First-principles data

We ran LAK on ZnTe (F-43m) and found that its volume is 30 Å³/atom. Experimentally, it has a volume of 28.08 Å³/atom (diffraction).

When Cd3In2GeO8 (Cm) (-3% uniaxial strain along [100]) is calculated with PBE0@PBE, the theoretical smallest direct gap is 2.813 eV.

When TiNiZn2 (Fm-3m) is calculated with PBE, the lowest optical phonon at the zone centre (negative if imaginary) is 142.3 cm⁻¹.

We ran PET-MAD-S 1.6 (machine-learned potential) on SnSi4C5 (I-4m2) (+1.5% biaxial strain in the (100) plane, other dimensions held) and found that its energy relative to the unstrained cell is 7.937 meV/atom and its mean in-plane stress, positive in tension is 7.226 GPa.